Simulation summary

With HSE12s+SOC, we obtain for InCu2W (#123) a near-Fermi-level density of states (DOS, window half-width ≈ 0.2 eV) of 0.268 states/eV per atom and a mean carrier speed at the Fermi energy of 7.011 10⁵ m/s.
Calculations on Cr5Ti (#12) (same cell size and shape as TiV5) with OFR2 yield a near-Fermi-level density of states (DOS, window half-width ≈ 0.2 eV) of 0.815 states/eV per atom.
Calculations on CoLaBN (#129) with mBEEF yield a near-Fermi-level density of states (DOS, window half-width ≈ 0.2 eV) of 0.202 states/eV per atom.
With r2SCAN+SOC, we obtain for Zn2PtBaGe (#107) a calculated band gap of 0.0 eV.
With HSE06, we obtain for MgCa4Te2S3 (#44) (remark: doubtful: the cell and its end members may not have kept one structure) an excess enthalpy over a mechanical mixture of Immm Ca4MgS5 and Immm Ca4MgTe5 of 77.45 meV atom⁻¹.
Calculations on ScLuTe2BrCl (#25) (ε_biax = +3% in the (001) plane) with PET-OMAD-S+D3(BJ) (machine-learned potential) (remark: without LO-TO splitting) yield a highest-frequency Γ mode without LO–TO splitting of 269 cm⁻¹.
Calculations on CuIrZr (#63) (external pressure of 20 GPa) with optB88-vdW yield a volume of 15 A^3/atom.
Calculations on Pb2Na2S3 (#12) with r2SCAN+rVV10+SOC yield a formation energy from the elements of -0.9 eV/atom.
Calculations on Ru3TaGe2 (#123) (+1.6% strain applied along the [001] axis) with r2SCAN yield a volume of 14 A^3/atom.
With LDA, we obtain for PbGe2 (#141) a calculated band gap of 0.0 eV.
Calculations on HgCd2MgTe4 (#10) with PET-OMat-S (machine-learned potential) (remark: without LO-TO splitting) yield a highest-frequency Γ mode without LO–TO splitting of 206 cm⁻¹.
With DD-r2SCANH, we obtain for PbGe2Te3 (Cm) a calculated minimum direct band gap of 1.216 eV.
With r2SCAN, we obtain for SnSi2C3 (#44) an average distance from Sn to its 4 nearest neighbors of 2.160 Å.
With LDA+SOC, we obtain for C3IN (#11) a frequency of the lowest Γ-point optical mode (negative values denote imaginary frequencies) of 32.99 cm⁻¹.
With LDA, we obtain for GaCd2AgSe4 (#121) a conduction-band effective mass of 0.05 mₑ.
Calculations on γ′-Co3Ta (ε_biax = +0.8% in the (111) plane) with PET-MAD-S 1.6 (machine-learned potential) yield a frequency of the lowest Γ-point optical mode (negative values denote imaginary frequencies) of 171.9 cm⁻¹.
Calculations on ordered Mg0.5Cd0.5S (#160) with r2SCAN yield a theoretical density of 3.476 g/cm^3, an average nearest-neighbor distance of 2.471 Å, a cell parameter a of 4.080 Å, a c lattice constant of 19.97 Å and a minimum distance from Cd to any other atom of 2.531 Å.
Calculations on Pb3ZrSr4O12 (#2) (ε_biax = -0.8% in the (010) plane) with PBEsol yield a frequency of the lowest Γ-point optical mode (negative values denote imaginary frequencies) of 70.09 cm⁻¹, an average high-frequency dielectric constant of 5.657 and a n_avg (long-wavelength limit, mean over directions) of 2.378.
Calculations on AlAgS2 (#84) with PBEsol yield a calculated minimum direct band gap of 3.121 eV. In experiments on AlAgS2 (chalcopyrite, I-42d), the band gap is 3.13 eV.
With r2SCAN, we obtain for TiSiO4 (Cmmm) (at 15 GPa) a cell parameter a of 6.108 Å, a b of 6.165 Å, a c lattice constant of 2.756 Å, a theoretical density of 4.479 g/cm^3, an average nearest-neighbor distance of 1.789 Å and a shortest Si–neighbor distance in the first coordination shell of 1.757 Å.
With HSE06, we obtain for GaZnTiAl (#47) a S-wave velocity of the polycrystalline material of 3.771 km/s and an elastic-constant Debye temperature TD of 502.8 K.
Calculations on Zn4HgCdS2Te4 (#21) with PBEsol yield a conduction-band effective mass of 0.06 mₑ.
Calculations on W3S8O (#65) with GFN1-xTB (tight binding) yield a volume of 27 A^3/atom.
With HSE06, we obtain for GaRuZn (#63) a frequency of the lowest Γ-point optical mode (negative values denote imaginary frequencies) of 58.35 cm⁻¹.
Calculations on ordered Mg0.8Zn0.2O (#166) with r2SCAN yield a directionally averaged hole effective mass (harmonic mean) of 1.246 mₑ.
With HISS+SOC, we obtain for ZnZr3N (#221) a calculated band gap of 0.0 eV.
With BEEF-vdW, we obtain for CaMgAu2Si (I-4m2) a volume of 21 A^3/atom.
With MACE-MPA-0 (machine-learned potential), we obtain for Ir2InGa (P4/mmm) (remark: without LO-TO splitting) a highest-frequency Γ mode without LO–TO splitting of 204 cm⁻¹.
With GLLB-SC, we obtain for CoI3 (R-3) a calculated minimum direct band gap of 1.254 eV.
Calculations on MgO (-1% strain applied along the [001] axis) with rigid-ion Morse (force field) yield a volume of 9 A^3/atom. In experiments on unstrained MgO (Fm-3m), the volume is 9.34 Å³/atom (296 K, diffraction).
With r2SCANh, we obtain for TiZrSe4Br4 (#5) (same cell size and shape as ZrTiS4Br4) a calculated band gap of 1.8 eV.
Calculations on Pb3SO4I2 (#38) with r2SCAN yield a volume of 22 A^3/atom.